DFT-PBEsol run on LaIrAuAl₅(010) in Imm2, #44, 11.0 Å thick film finished: surface formation energy = 1.47 J/m^2
DFT-PBEsol run on orthorhombic MgSiN₂, Co replacing Mg, sublattice concentration 1/8 (remark: doubtful) finished: calculated widest gap in the density of states around E_F = 1.351 eV; vs experiment: undoped MgSiN2 (wurtzite-type superstructure, orthorhombic, Pna21): band gap 5.6 eV (powder, X-ray absorption and emission spectroscopy)
mTASK run on PtS in P42/mmc, Re substituting for Pt, 1 in 16 (remark: doubtful: the cell's symmetry or starting geometry may have kept it from a lower structure) finished: net magnetic moment of the simulation cell (spin only) = 3.006 Bohr magnetons, largest local spin magnetic moment μ_spin = 2.597 Bohr magnetons
r²SCAN+SOC run on BaIrIn₂(001) in Cmcm, #63, 8.1 Å thick film finished: calculated electronic band gap = 0.00 eV
N12 run on Co₅NiSe₈ in I-4m2, #119, neutral O interstitial, 28 atoms per supercell finished: average DOS within approximately ±0.4 eV of the Fermi level = 0.630 states/eV per atom
DFT-PBEsol run on rock-salt GaN in Fm-3m, (110) surface, 7.5 Å film finished: vacuum work function = 4.74 eV; vs experiment: GaN (P63mc): work function 4.1 eV
rev-vdW-DF2 run on MoVSe₃Te in P3m1, #156 finished: average DOS within approximately ±0.4 eV of the Fermi level = 0.386 states/eV per atom, spin polarization near E_F = -24.20 %, largest local spin magnetic moment μ_spin = 0.844 Bohr magnetons
DFT (r2SCAN) run on La₄YGa₅(110) in P4/mmm, #123, 5.2 Å thick film finished: surface formation energy = 0.89 J/m^2
DFT (LDA) run on ZrAlMoN₃(110) in I4mm, #107, 4.3 Å thick film finished: vacuum work function = 3.46 eV
SevenNet-0 (machine-learned potential) run on Co2V2O7 in C2/m finished: average volume per atom = 12.5 Å3/atom; vs experiment: Co2V2O7 (P21/c): volume 11.71 Å³/atom (diffraction)
optB88-vdW run on MgRhPdGa in F-43m, #216, neutral vacancy on the Pd sublattice, 32-atom supercell, elemental reference states (remark: doubtful: it includes the strain energy of another functional's geometry) finished: formation enthalpy = 1.04 eV
r²SCAN+rVV10 run on Mn2CuAs2O8 in P-1, (001) surface, 18.5 Å film finished: electron affinity (EA) = 5.69 eV